Simulation summary

According to PET-OMAD-S (machine-learned potential), Pb2 S3 Sn1 (Pmmn) has a formation enthalpy of -0.52 eV per atom. According to PBEsol, Al1 Ga1 In2 Se6 (P1) ([001] axis strained uniaxially by +1.5%) has a volume per atom of 26.7 Å^3/atom. At the optB88-vdW level, Ag3 La2 Pt3 (Amm2) shows a formation enthalpy of -0.58 eV per atom. According to optB88-vdW, Cu1 Se1 Tl1 (P4/nmm) (remark: doubtful: it relaxed to a cell whose proportions differ from the given one's by over 8%) has a lowest ω$_{opt}$(Γ) (< 0 if imaginary) of -30.72 cm⁻¹. At the evGW@r2SCAN level, chalcopyrite CdGeAs2 (I-42d) (at 2 GPa) shows a calculated lowest direct band-gap energy E$_{dir}$ of 0.702 eV. In experiments on CdGeAs2 (I-42d) at ambient pressure, the band gap is 0.53 eV. At the r2SCAN+rVV10 level, C$_4$H$_4$S$_2$ (P2$_1$) (remark: doubtful) shows an electron band mass of 4.88 m_e. At the SevenNet-0 (machine-learned potential) level, Fe4 Ta1 V1 (F-43m) shows a formation enthalpy of -0.20 eV per atom. According to MS2, Zn5STe4 (R-3m) has a calculated E$_{gap}$ of 0.00 eV. According to MACE-MPA-0 (machine-learned potential), Ag3 Co5 (Pmm2) (remark: without LO-TO splitting) has a highest-frequency Γ mode without LO–TO splitting of 224 cm⁻¹. At the PBEsol level, Ag2 Ba1 Si1 Zn1 (Imm2) (remark: without LO-TO splitting) shows a highest-frequency Γ mode without LO–TO splitting of 215 cm⁻¹. At the r2SCAN-L level, VNb2S3Se3 (P3m1) shows a magnetic moment of 0.13 μB per atom. At the rev-vdW-DF2 level, Br4 I2 Sn3 (P-3m1) ((0001) in-plane biaxial strain of -2%) shows an electron band mass of 0.45 m_e. According to HSE06, Ag8Al3Ga3 (Pm) (Pm order with 42% unlike pairs) (remark: doubtful: it includes the strain energy of another functional's geometry) has a formation enthalpy of -0.02 eV per atom. According to r2SCAN, Al2B2P3Sb (R3m) has a formation enthalpy of -0.24 eV per atom. According to PBEsol, NaAlSe2 (I-42d) has a volume per atom of 25.8 Å^3/atom. In experiments on NaAlSe2 (C2/c), the volume is 24.88 Å³/atom (diffraction). According to EAM (force field), Mo1 Ta7 (R-3m) (+3.6% [1-100] uniaxial strain, lateral dimensions fixed) has an E$_{strained}$ − E$_{unstrained}$ of 20.44 meV per atom and a uniaxial stress σ (positive in tension) of 9.927 GPa. At the r2SCAN level, Co1 In2 S4 (I-4) shows a hole eff. mass (directional harmonic avg.) of 1.157 m_e and a maximum site-projected spin moment of 2.353 Bohr magnetons. According to mBEEF, Co1 Cu1 In1 Sb1 (P2/m) ([010] axis strained uniaxially by +1.6%) has an electronic DOS in a window of about ±0.2 eV centered on the Fermi energy of 0.459 states/eV per atom. According to r2SCAN, Al1 As1 In1 P1 (P3m1) has an electron band mass of 0.13 m_e. According to rev-vdW-DF2, Bi2 Cd1 S4 (R-3m) ([1-100] axis strained uniaxially by -1.5%) has a volume per atom of 24.3 Å^3/atom. At the PBEsol level, MgIrNiIn (F-43m) shows an electronic DOS in a window of about ±0.2 eV centered on the Fermi energy of 0.478 states/eV per atom and a mean carrier speed at the Fermi energy of 5.097 10⁵ m/s. At the optB88-vdW level, P1 Sb1 Ti2 (P6$_3$/mmc) ([11-20] axis strained uniaxially by +1%) shows an electronic DOS in a window of about ±0.2 eV centered on the Fermi energy of 0.407 states/eV per atom, an E$_{strained}$ − E$_{unstrained}$ of 0.802 meV per atom and a uniaxial stress σ (positive in tension) of 1.321 GPa. At the r2SCAN+rVV10 level, CrHfCN (P21/c) (remark: doubtful: it includes the strain energy of another functional's geometry) shows a formation enthalpy of -0.96 eV per atom. According to r2SCAN+rVV10, Ba1 Ni3 Si1 (P4/nmm) has a volume per atom of 16.8 Å^3/atom. At the HSE06 level, Al5 Ir1 Ta2 (C2/m) ([010] axis strained uniaxially by +2.4%) shows a calculated E$_{gap}$ of 0.00 eV. According to LDA, N (P63/mmc) (-2% biaxial strain in the (0001) plane) has a hole eff. mass (directional harmonic avg.) of 2.486 m_e, an E$_{strained}$ − E$_{unstrained}$ of 0.893 meV per atom and a mean in-plane stress (negative in compression) of -0.172 GPa. At the vdW-DF-C09 level, As1 In6 N4 P1 (P3m1) (under 2 GPa pressure) shows a volume per atom of 18.9 Å^3/atom. According to r2SCAN+SOC, Nb3 V2 W3 (Immm) has a volume per atom of 16.0 Å^3/atom. At the PET-MAD-S 1.6 (machine-learned potential) level, YZn2Al (P63/mmc) shows a formation enthalpy of -0.44 eV per atom. At the PBEsol level, Co1 Fe1 Rh1 V1 (Pmmm) shows a volume per atom of 11.6 Å^3/atom. At the DD-r2SCANH level, C1 O2 (Pbcn) (under 3 GPa pressure) shows a calculated E$_{gap}$ of 11.69 eV. According to PBEsol, PuF3 (P63/m) has a volume per atom of 15.0 Å^3/atom.